Simulation summary

* barium strontium uranium oxide (Ba2SrUO6) [P2_1/c]: r2SCANh computed minimum direct band gap 3.60 eV, crystallographic density Dx 6.68 g cm⁻³, ΔE vs. competing phases -32 meV per atom
* gold antimonide (AuSb) [Fm-3m]: the bands' velocities (r2SCAN, with PBEsol's spin-orbit correction) ħω_p (r²SCAN) 9.64 eV
* cadmium beryllium telluride (CdBe4Te5) [I-4], temperature: 900, bands: hse06, carriers: electrons, doping: 19: derived from AMSET without the carriers' screening of phonons (r2SCAN's bands fitted to HSE06's, with spin-orbit coupling), and from the phonons' Boltzmann equation (r2SCAN+rVV10) n-type zT_max at 900 K with κ_lat extrapolated from 300 K 0.536
* scandium platinum silicide (ScPt2Si) [Cmcm]: r2SCAN RMS Fermi velocity vF,rms 5.92 10⁵ m/s, a-axis plasma frequency 5.00 eV, plasma frequency for light polarized along b 2.89 eV, plasma energy along the c direction 2.87 eV
* Au2Se3O10 [Cmc2_1]: HSE06, on the structure from r2SCAN+rVV10, of the electrons alone, at long wavelengths refractive index n (HSE06) 1.991, birefringence at the HSE06 level 0.416
* intermetallic La2Pd2Al [C2/c], (2 0 1) face: r2SCAN WF 2.86 eV
* intermetallic Cu2Ag3 [P4/nmm]: r2SCAN bulk modulus B 118 GPa
* wurtz-kesterite SnZnLi2S4, start: r²SCAN: G₀W₀@r2SCAN min. Eg^dir (G0W0, r2SCAN start) 3.99 eV, r2SCAN-based G0W0 direct–fundamental gap difference 0.00 eV; vs expt.: band gap 2.87 eV (powder, diffuse reflectance)
* marcasite-type ruthenium diarsenide: r2SCAN κph,a (300 K, r2SCAN BTE) 33.49 W/mK, κ_lat,b (300 K, BTE, r2SCAN) 33.56 W/mK, lattice thermal conductivity along [001] at room temperature obtained by solving the BTE with r2SCAN force constants 36.75 W/mK, Λ50 at room temperature (phonon BTE, r2SCAN) 47.1 nm, isotopically pure average lattice thermal conductivity at room temperature (r2SCAN, BTE) 38.04 W/mK, four-phonon contribution to the total scattering rate of heat-carrying phonons at room temperature (BTE, r2SCAN) 5.8 %; vs expt.: thermal conductivity 16 W/(m K) (polycrystal, 295 K, laser flash)
* CsTlMnCl4 [P21/m]: r2SCAN+U+rVV10 V/N 30.6 Å³/atom
* intermetallic Ca2Rh2Al [C2/c], spin-orbit: if heavy: r2SCAN r2SCAN resistivity of a square wire of width 8 nm at room temperature, including any spin-orbit correction 44.6 uOhm cm
* Na2USe3 [C2/m]: HSE06 computed minimum direct band gap 2.20 eV
* intermetallic La4Co2Sn5 [C2/m], (4 0 -3) face: r2SCAN surface energy per unit area 0.90 J m⁻²
* rock-salt strontium monotelluride [Fm-3m]: r2SCAN formation energy from the elements -2.04 eV/atom
* samarium manganese rhodium oxide (Sm2MnRhO6) [P-1]: r2SCAN (remark: 4f moments left out) largest atom-resolved magnetic moment 3.18 μ_B, saturation magnetic polarisation Js 0.00 T, E(lowest non-FM order) − E(FM) -11 meV per magnetic atom
* silver beryllium tin selenide (Ag2BeSnSe4) [I-42m]: r2SCAN+rVV10 κph,a (300 K, r2SCAN BTE) 1.07 W/mK, κ_lat,b (300 K, BTE, r2SCAN) 1.07 W/mK, lattice thermal conductivity along [001] at room temperature obtained by solving the BTE with r2SCAN force constants 0.66 W/mK, Λ50 at room temperature (phonon BTE, r2SCAN) 6.6 nm, isotopically pure average lattice thermal conductivity at room temperature (r2SCAN, BTE) 0.94 W/mK, four-phonon contribution to the total scattering rate of heat-carrying phonons at room temperature (BTE, r2SCAN) 29.0 %
* ZnSr2Ge2O7 melilite: derived from HSE06, and from the Bethe-Salpeter equation (on r2SCAN's bands, from G0W0's gap), with any spin-orbit correction E_opt (lowest bright exciton, with any SOC correction) 5.42 eV
* magnesium aluminum oxide [Imma]: r2SCAN shear modulus G 131 GPa, tensile modulus 325 GPa; vs expt.: MgAl2O4 (Fd-3m): shear modulus 107.8 GPa (293 K, resonant sphere technique); MgAl2O4 (spinel, Fd-3m): Young's modulus 237.9 GPa (ceramic, about 5% porosity)
* strontium pyrotantalate [Cmcm]: r2SCANh, of the electrons alone, at long wavelengths optical birefringence 0.071, refr. index 1.986
* gallium vanadium oxide (Ga4V2O9) [C2/m], temperature: 300: Boltzmann equation in r2SCAN+U (remark: without scattering by spins) average κ_lat (r2SCAN+U, 300 K) 14.46 W/mK, lattice thermal conductivity along the least conductive direction at room temperature (BTE, r2SCAN+U) 11.96 W/mK, ratio of maximum to minimum directional lattice thermal conductivity at room temperature from the Boltzmann transport equation with r2SCAN+U 1.56
* SiPN3 [P2_1]: an independent-particle absorption spectrum (r2SCAN, shifted to HSE06's gap) computed absorption onset relative to the band gap 0.12 eV, optical birefringence at 589 nm 0.108, index of refraction n for 589 nm light 1.97
* yttrium iron chromium oxide (Y2FeCrO6) [P2_1/c]: r2SCAN magnetic moment per atom 0.00 μB/atom
* silver sulphite [P2_1/c]: r2SCAN computed bandgap 2.53 eV; vs expt.: optical gap 3.31 eV (powder, UV-vis diffuse reflectance)
* SnGeS3 [P2_1/c]: r2SCAN electronic contribution to the dielectric constant from r2SCAN 7.18
* intermetallic Mn6RhPt [P4/mmm]: r2SCAN average C_abs/V of a small sphere in water (λ = 400–700 nm) 12.5 μm² per μm³
* NiAsO3 [P-31m], temperature: 300: HSE06 (remark: without scattering by spins) HSE06 BTE lattice thermal conductivity κL in the best-conducting direction at room temperature 19.07 W/mK, average isotopically pure lattice thermal conductivity at room temperature (BTE, HSE06) 17.95 W/mK, a-axis lattice thermal conductivity at room temperature (BTE, HSE06) 19.07 W/mK, κL along b at room temperature (BTE, HSE06) 19.07 W/mK, HSE06 κph(300 K) along the crystallographic c axis from the Peierls–Boltzmann equation 15.27 W/mK
* zirconium zinc oxide (Zr3ZnO) [Cmcm]: r2SCAN superconducting gap variation over the Fermi surface (r2SCAN) 30 %, ξ0 (clean limit, r2SCAN) 249 nm, intrinsic London penetration depth calculated with r²SCAN 70 nm, λ⟨ω²⟩ (r2SCAN) 229 meV², logarithmic average phonon frequency ω_log 17.4 meV
* La3HfPd12 [Im-3m], spin-orbit: if heavy: the bands' velocities (r2SCAN, with PBEsol's spin-orbit correction) r2SCAN plasma energy including any spin-orbit correction 3.52 eV
* intermetallic DyCdGa [P-62m]: Meep, on r2SCAN polarization extinction ratio (PER) of the wire grid at 365 nm 29.8 dB, WGP transmittance at 365 nm 67 %
* Y4CuTe3 [Cmmm]: HSE06 phonon mean-free-path at a normalised accumulated thermal conductivity of 0.5 at room temperature (Peierls–Boltzmann equation, HSE06) 18.2 nm, 4-phonon scattering normalised by total scattering for heat-transporting modes at room temperature (phonon Boltzmann equation, HSE06 hybrid DFT) 13.6 %
* intermetallic RuSn [P2_13], temperature: 300, grain: 50, mass of: Sn, mass: 72.6: Boltzmann equation in r2SCAN, with Sn's mass set to 72.6 off-diagonal share of the phonon thermal conductivity at room temperature from r2SCAN Boltzmann transport with one atomic species assigned a different mass 2.55 %, 4-phonon to total scattering rate ratio τ_4ph⁻¹/τ_tot⁻¹ for heat-carrying modes with one element's mass rescaled (phonon BTE, r2SCAN, 300 K) 4.3 %, phonon mean free path at 50% cumulative lattice thermal conductivity at room temperature (BTE, r2SCAN, one element's mass changed) 21.4 nm, κL along a at room temperature (BTE, r2SCAN, one element's mass modified) 5.40 W/mK, b-direction κph at room temperature from the Peierls–Boltzmann equation at the r²SCAN level, with one element assigned a different atomic mass 5.40 W/mK, κL along c at room temperature (r2SCAN BTE, mass of one atomic species changed) 5.40 W/mK
* intermetallic La3Ir2Zn3 [Cmcm], gap: HSE06, wavelength: 365, period: 100, width: 30, height: 150: an index that was given by hand (remark: with an index that was given by hand) polarization extinction ratio (PER) of the wire grid at 365 nm 28.9 dB, WGP transmittance at 365 nm 65 %, film refractive index at 365 nm 2.80, 365 nm k value of the film 2.20